First-principles data

Zn15Sn8GeSi8P32 (P-4) | r²SCANh | formation energy from the elements -0.30 eV per atom
intermetallic Au5Zn(001) slab (C2/m, #12) | r2SCAN | specific surface energy 0.80 J/m^2
Ir4Ba5As4Br2F4 (I4/mmm, #139) | a learned potential, on a structure that the potential relaxed and DFT didn't | volume after relaxation with a machine-learning interatomic potential instead of DFT 21.45 Å³/atom | energy of formation ΔE_f from a machine-learned interatomic potential at the geometry optimized with that potential rather than DFT -2.094 eV per atom | energy relative to competing phases from a machine-learning potential, on a geometry optimized with the potential but not with DFT 28 meV atom⁻¹
Tl2SrO4 (Pnma) | r2SCAN | atomic volume 14.5 Å³/atom; vs experimental value: volume = 14.30 Å³/atom (diffraction)